Calculated properties

- LaFeNi4 in P-6m2, No. 187, (11-20) plane strained biaxially by +1.2%: PBEsol volume per atom 14.1 Å^3/atom
- PbSb2O6 (lead metaantimonate) in P-31m, No. 162, (10-10) plane strained biaxially by +1.6%: PBEsol volume per atom 15.0 Å^3/atom; vs expt.: unstrained PbSb2O6 (P-31m): volume 14.49 Å³/atom (diffraction)
- MgZn2O3 in P3m1, P3m1 order with 17% unlike pairs: PBE volume per atom 12.3 Å^3/atom
- TaNb7N8 in Fmm2, No. 42: PBEsol volume per atom 10.6 Å^3/atom
- Sn3Ge5 in Pm, No. 6: MS2 volume per atom 27.4 Å^3/atom
- MgZn4Se5 in R3m, No. 160: SevenNet-l3i5 (machine-learned potential) volume per atom 24.3 Å^3/atom
- LaRh2As2 in P4/nmm, No. 129: PBE volume per atom 18.9 Å^3/atom
- Sc3Al2InN6 in C2/m, No. 12: MACE-MPA-0 (machine-learned potential) volume per atom 10.9 Å^3/atom
- Mo4SSe7 in Pm, No. 6, +2.4% uniaxial deformation along [100]: PET-MAD-S 1.6+D3(BJ) (machine-learned potential) volume per atom 20.7 Å^3/atom
- Ir2PtPdSi4 in Pm, -1.2% biaxial strain in the (001) plane: PBEsol volume per atom 14.2 Å^3/atom
- Ge2Sb2S5 in P-3m1, No. 164: LDA volume per atom 21.2 Å^3/atom
- CdSiO3 (cadmium metasilicate) in Pmn21, No. 31, at p = 2 GPa: PET-OMAD-S (machine-learned potential) volume per atom 12.1 Å^3/atom; vs expt.: CdSiO3 (P21/c) at ambient pressure: volume 12.62 Å³/atom (293 K, diffraction)